ZnSeF₆ (P6₃mc, #186) / r2SCAN+rVV10 / calculated min. direct gap: 4.77 eV
cotunnite-type zirconia (Pnma, #62) / HSE06 hybrid DFT / calculated min. direct gap: 4.44 eV; vs expt.: ZrO2 (monoclinic, P21/c): smallest direct gap 5.3 eV (electron energy loss spectroscopy)
Mg₅SiP₂ (Cc, #9) / r2SCAN+rVV10 / calculated min. direct gap: 1.15 eV
PtSb₄Si₄Te₁₁ (P1, #1) / HSE06 hybrid DFT / calculated min. direct gap: 0.27 eV
Li₂BaTe₂ (Pnma, #62) / r2SCAN+rVV10 / calculated min. direct gap: 2.05 eV
Li₁₂La₃As₇ (P1, #1) / HSE06 hybrid DFT / calculated min. direct gap: 1.24 eV / calculated electronic band gap Eg with SOC included: 1.02 eV
(CH₃Cl)₂(Cl₂) (P1̄, #2) / HSE06 hybrid DFT / calculated min. direct gap: 4.29 eV
LaYIrO₅ (C2/m, #12) / r2SCAN meta-GGA / calculated min. direct gap: 0.31 eV
InAlSnO5 (P2/m) / r2SCAN+rVV10 / calculated min. direct gap: 2.63 eV
RbSrNbO₄ (P2₁2₁2₁, #19) / HSE06 hybrid DFT / calculated min. direct gap: 5.98 eV
K₂OsNbO₆ (Fm3̄m, #225) / HSE06 hybrid DFT / calculated min. direct gap: 0.93 eV / volumetric mass density: 6.25 g cm⁻³ / ΔE vs. competing phases: 5 meV/atom
beryllium silicon nitride (Pmc2₁, #26) / r2SCAN meta-GGA / calculated min. direct gap: 5.05 eV